DFT results

Measurements on NiLa3 (Pnma) find a formation enthalpy of -52.1 kJ/mol. At the BLYP level, NiLa$_{3}$ [No. 62] shows an enthalpy of formation of -0.3 eV per atom. In the lab, Rh3Ti (Pm-3m) shows a = 3.822 Å (diffraction). At the BLYP level, L12 Rh$_{3}$Ti shows a unit-cell parameter a of 3.908 Å. According to PBE0, Nb$_{2}$Co$_{4}$O$_{9}$ [No. 165] has a calculated energy band gap of 4.2 eV. Measurements on MnEuO3 (Pnma) find a = 5.866, b = 7.448, c = 5.34 Å (diffraction, on the paper's own axes). At the r2SCAN0 level, orthorhombic MnEuO$_{3}$ shows a unit-cell parameter a of 5.845 Å, a unit-cell parameter b of 7.405 Å and a unit-cell parameter c of 5.341 Å. According to r2SCANh, LiZnPO4 [Cc] has a unit-cell parameter a of 17.208 Å, a unit-cell parameter b of 9.717 Å, a unit-cell parameter c of 17.056 Å and a unit cell parameter beta of 111.02 deg. According to QSGW, Li$_{2}$WO$_{6}$Te [No. 14] (structure relaxed at the r²SCAN level) has a calculated smallest valence-to-conduction band separation at the same k-point of 6.71 eV. At the r2SCAN-L level, Tl$_{3}$AsSe$_{3}$ [No. 160] shows an enthalpy of formation of -0.4 eV per atom. In the lab, CsCl (Pm-3m) shows a = 4.11 Å (CsCl type, 298 K). According to DFT-PBEsol, α-CsCl has a unit-cell parameter a of 4.069 Å.